First-principles data

At the HSE06+D3 level, zinc aluminate spinel shows a volume of 9.2 A^3/atom. In experiments on ZnAl2O4 (Fd-3m), the volume is 9.44 Å³/atom (diffraction).

According to MACE-MPA-0 (a learned potential that was trained on PBE), at its own relaxed structure and not DFT's, anti-CdCl2-type yttrium hypocarbide has a volume of 23.3 A^3/atom. In the lab, it shows a volume of 22.71 Å³/atom (diffraction).

At the r2SCAN level, rock-salt lanthanum mononitride shows a volume of 18.7 A^3/atom. Experiment gives LaN (Fm-3m) a volume of 18.50 Å³/atom (diffraction).

According to BEEF-vdW, LaNi12B6 (space group #36) has a volume of 10.6 A^3/atom. Measurements on it find a volume of 10.37 Å³/atom (diffraction).

According to LAK, C-type scandium sesquioxide has a volume of 12.1 A^3/atom. In the lab, it shows a volume of 11.80 Å³/atom (diffraction).

At the r2SCAN level, fluorite-type yttrium(II) hydride shows a volume of 11.7 A^3/atom. In the lab, it shows a volume of 11.71 Å³/atom (diffraction).

According to RPBE, tetragonal CsPb2Br5 (space group #140) has a volume of 42.7 A^3/atom.

According to LAK, monazite-type strontium selenate has a volume of 14.7 A^3/atom. Experimentally, it has a volume of 14.52 Å³/atom (diffraction).

At the vdW-DF3-opt2 level, MnSiO3 (space group P21/c) shows a volume of 11.6 A^3/atom. Experiment gives it a volume of 11.39 Å³/atom (diffraction).

At the rev-vdW-DF2 level, MnP-type rhodium monogermanide shows a volume of 15.3 A^3/atom. As measured, RhGe (Pnma) has a volume of 15.01 Å³/atom (diffraction).

According to vdW-DF2, RbPb2Br5 (space group #140) has a volume of 35.7 A^3/atom. Experiment gives RbPb2Br5 (I4/mcm) a volume of 32.05 Å³/atom (diffraction).

At the r2SCAN0 level, gamma-CuI (space group F-43m) shows a volume of 27.8 A^3/atom. Experiment gives it a volume of 27.74 Å³/atom (diffraction).

At the r2SCAN+D3 level, aluminium trichloride (space group #12) shows a volume of 22.2 A^3/atom. When AlCl3 (C2/m) is measured, the volume is 22.09 Å³/atom (diffraction).

According to HSE06, Ti2InC MAX phase has a volume of 14.8 A^3/atom.

At the RPBE level, chrysoberyl (beryllium aluminium oxide) shows a volume of 8.6 A^3/atom. As measured, it has a volume of 8.14 Å³/atom (diffraction).

According to vdW-DF2, tetragonal titanium dodecaberyllide has a volume of 8.5 A^3/atom.

According to rVV10, LiNO3 (space group R-3c) has a volume of 9.5 A^3/atom.

At the HSE06+D3 level, AuTeI (space group #14) shows a volume of 30.3 A^3/atom. As measured, it has a volume of 32.36 Å³/atom (diffraction).

According to r2SCAN, Cs2AgVS4 (space group Fddd) has a volume of 31.6 A^3/atom. In the lab, it shows a volume of 30.87 Å³/atom (diffraction).

According to rVV10, trirutile nickel tantalate has a volume of 11.7 A^3/atom. Experimentally, it has a volume of 11.33 Å³/atom (diffraction).

At the RPBE level, magnesium monosulfide (space group #216) shows a volume of 23.8 A^3/atom. In the lab, MgS (Fm-3m) shows a volume of 17.61 Å³/atom (diffraction).

At the OFR2 level, CsCl-type RuGa shows a volume of 13.4 A^3/atom. In the lab, it shows a volume of 13.64 Å³/atom (diffraction).

At the PBE0 level, Na2Ti2Sb2O (space group I4/mmm) shows a volume of 20.8 A^3/atom. In the lab, Na2Ti2Sb2O (I4/mmm) shows a volume of 20.40 Å³/atom (diffraction).

At the HSEsol level, MgCu2-type ZrV2 shows a volume of 17.0 A^3/atom. In the lab, ZrV2 (Fd-3m) shows a volume of 17.01 Å³/atom (diffraction).

At the r2SCAN level, Ba3Bi2TeO9 (space group #165) shows a volume of 16.5 A^3/atom. Measurements on it find a volume of 16.41 Å³/atom (diffraction).

According to r2SCANh, B2 ZrRu has a volume of 17.2 A^3/atom. In experiments on ZrRu (Pm-3m), the volume is 17.21 Å³/atom (diffraction).

At the optB88-vdW level, Li2PbGeS4 (space group #121) shows a volume of 21.1 A^3/atom.

According to r2SCAN+D4, indium monobromide (space group #63) has a volume of 31.7 A^3/atom. Measurements on InBr (Cmcm) find a volume of 32.67 Å³/atom (diffraction).

At the PBEsol level, AlB2-type zirconium boride shows a volume of 10.1 A^3/atom. As measured, ZrB2 (P6/mmm) has a volume of 10.18 Å³/atom (diffraction).

At the HSE06 level, α-zirconium monosilicide (space group #62) shows a volume of 17.5 A^3/atom. Experimentally, it has a volume of 17.41 Å³/atom (diffraction).

According to vdW-DF-cx, CdI2-type cobaltous bromide has a volume of 23.1 A^3/atom.

At the SCAN level, β-NaFeO2-type lithium gallium diselenide shows a volume of 23.3 A^3/atom. When LiGaSe2 (Pna21) is measured, the volume is 22.98 Å³/atom (diffraction).